Computed values

CaYCu2Ge2 (calcium yttrium copper germanide) (P-3m1); PET-OMAD-S (machine-learned potential) (remark: without LO-TO splitting); highest phonon wavenumber at q = 0 (without LO–TO splitting): 231 cm^-1
Y3Ag8, (001) film, about 11 Å thick ({210} on the underlying cubic axes); GGA-PBEsol; lattice constant a: 4.207 Å; unit cell dimension b: 9.477 Å; average nearest-neighbour interatomic distance: 2.885 Å; separation of the outermost nuclei along the surface normal: 9.154 Å
ReSeTe(001) slab (F-43m), thickness t = 5.1 Å; GGA-PBEsol; theoretical E_gap: 0.00 eV
Au-Zn-Ga compound Au2ZnGa2 (P6_3/mmc), Ag_Au center, 1 out of 12; r²SCAN; lattice constant a: 4.039 Å; c: 13.18 Å; mean dopant–neighbour distance over the 8 closest atoms: 2.684 Å; relative change in volume per atom: 0.122 %
BiCuSeTe, 2D sheet; HSE12; ionization energy: 5.50 eV
La-Cu-Al-Sn compound La2Cu4AlSn3 (P-4m2), neutral Al_La center, pure-element reservoirs, 30-atom supercell; mBEEF (remark: doubtful: it includes the strain energy of another functional's geometry); formation enthalpy: 3.97 eV
Sc4SbBi3 (P2/c), Pb_Sc center (next to 5 Bi and 1 Sb), 4.17% Pb doping; HSE06; density of states N(E) averaged over approximately EF ± 0.4 eV: 0.121 states/eV per atom
Ti6GaN (titanium gallium nitride) (R-3), (11-20) surface plane, thickness t = 3.8 Å; GGA-PBEsol; γ_surf: 2.24 J/m^2
Zr-Cu-Zn compound Zr2CuZn6 (P-3m1), (0001) surface plane, thickness t = 11.0 Å; HSEsol+SOC; work function: 4.47 eV
Ag-Al compound Ag4Al3 (Cm), (010) surface plane, thickness t = 7.4 Å; mBEEF (remark: doubtful: it includes the strain energy of another functional's geometry); γ_surf: 0.90 J/m^2
W2As3 (tungsten arsenide) (C2/m), Ir_W center (8-fold site), 1 out of 12; vdW-DF2 (remark: doubtful: it includes the strain energy of another functional's geometry); ΔE_sub: -0.10 eV
Mn2HfWO8 (manganese hafnium tungsten oxide) (Cmmm), N_O center (next to 2 Mn and 1 W), 1 out of 16; PBEsol+U (remark: not the ground state); net magnetic moment of the simulation cell (spin only): 15 μ_B; maximum spin magnetic moment on a single atom: 3.737 μ_B
Li2Ba2ZrS5 (C2/m), (010) surface, 8.0 Å film; PET-OMat-S (machine-learned potential); γ_surf: 0.44 J/m^2
CuCoSnS4 (copper cobalt tin sulfide) (Imma), Al_Co center, 1 out of 4; r²SCAN; ΔE_sub: -1.98 eV
ordered CaRh2In0.5Ga1.5 (C222); mBEEF; density of states N(E) averaged over approximately EF ± 0.4 eV: 0.387 states/eV per atom
C14 Mn2Nb(10-10) slab, thickness t = 8.2 Å; r²SCAN (remark: doubtful: it includes the strain energy of another functional's geometry); γ_surf: 3.16 J/m^2
CsBr (cesium bromide), (10-10) slab, around 13 angstroms thick, outermost cesium swapped out for potassium; r²SCAN; theoretical E_gap: 4.66 eV
MgAl2O4 (Cmcm), Ag substituting for Mg, 1 in 10; PET-OMat-S (machine-learned potential); ΔE_sub: 6.44 eV
Sr-Sn-Bi compound Sr2Sn2Bi (Cmmm), (110) surface plane, thickness t = 8.7 Å; r²SCAN; density of states N(E) averaged over approximately EF ± 0.2 eV: 0.551 states/eV per atom
ordered AgIn0.5Ga0.5SeTe (C2), Sb_Se center, 1 out of 8; mBEEF; net magnetic moment of the simulation cell (spin only): 0.973 μ_B; maximum spin magnetic moment on a single atom: 0.193 μ_B
CsCuF3 (cesium copper fluoride) (P4/mbm), (101) surface plane, thickness t = 6.7 Å; r2SCAN+D3(BJ); conduction band minimum below the vacuum level: 4.97 eV
Hf4CrN4 (hafnium chromium nitride) (I4/m); SevenNet-l3i5 (machine-learned potential); C44: 79.29 GPa; maximum zone-centre vibrational frequency of the computational cell: 451.2 cm^-1; νH: 0.332; longitudinal sound speed in the polycrystalline material: 4.787 km/s; transverse elastic wave velocity in the polycrystal: 2.398 km/s; elastic-constant Debye temperature TD: 347.2 K
CdI2-type SiS2 (P-3m1), Se_Si center, 1 out of 9; rev-vdW-DF2; ΔE_sub: 2.53 eV
Nb2V2C3 (niobium vanadium carbide) (C2/m), Cr_V center, 25% Cr doping; optB88-vdW; density of states N(E) averaged over approximately EF ± 0.4 eV: 0.508 states/eV per atom
Sr-Pd-In compound SrPdIn4 (P2_1/m); WC; density of states N(E) averaged over approximately EF ± 0.4 eV: 0.404 states/eV per atom
ε-VPO5 (Cc); r²SCAN; lattice constant a: 7.229 Å; unit cell dimension b: 6.944 Å; c: 7.233 Å; vs expt.: a = 7.266, b = 6.891, c = 7.263 Å (epsilon, monoclinic, powder XRD, on the paper's own axes)
ordered In0.5Ga0.5S0.5Te0.5, 2D sheet; r²SCAN (remark: doubtful); ionization energy: 5.32 eV
ordered Sb2Se1.5Te1.5 (Immm); SevenNet-l3i5 (machine-learned potential); volume per atom: 29.5 Å³ per atom
PdNi2Si4 (R-3m), (11-20) surface, 9.1 Å film; r²SCAN; average nearest-neighbour interatomic distance: 2.298 Å; distance between the top and bottom atomic planes of the slab: 7.492 Å; smallest interatomic separation: 2.220 Å
ordered CaNi2P0.5As1.5 (C222); HSE06; density of states N(E) averaged over approximately EF ± 0.4 eV: 0.423 states/eV per atom
Ag3AsSe4 (Pmn2_1); HSE06; volume per atom: 26.4 Å³ per atom
AgTlI2 (silver thallium iodide) (I4/mcm), (100) surface plane, thickness t = 8.2 Å; GGA-PBEsol; ionization energy: 5.85 eV